Crystal, Space group, Case, Method, Remark, Result, experimental value
AlP, "P4_2/mnm, tetragonal", -3% isotropic strain within the (100) plane, r2SCAN+D3(BJ)-ATM, -, lowest zone-center optical phonon frequency (negative if imaginary) 61.67 1/cm; mean high-frequency relative permittivity 7.276; directionally averaged long-wavelength refractive index 2.697, "unstrained AlP (F-43m): electronic permittivity 7.54; unstrained AlP (zincblende, F-43m): refractive index 3 (298 K)"
Cu2Pd2Zn, "I4/mmm, tetragonal", -, PET-OMat-S (machine-learned potential), -, elastic constant C44 87.30 GPa; Voigt-Reuss-Hill Poisson ratio ν_VRH 0.355; polycrystalline P-wave velocity 4.568 km s⁻¹; transverse sound velocity vt of the polycrystalline aggregate 2.163 km s⁻¹; ΘD (elastic) 303.8 K, -
S2Sr, "I4/mcm, tetragonal", -, HSE06, -, theoretical minimum direct band gap 2.970 eV, -
AgO2S2VZn, "C2, monoclinic", -, BLYP, doubtful: it includes the strain energy of another functional's geometry, formation enthalpy -1.2 eV atom⁻¹, -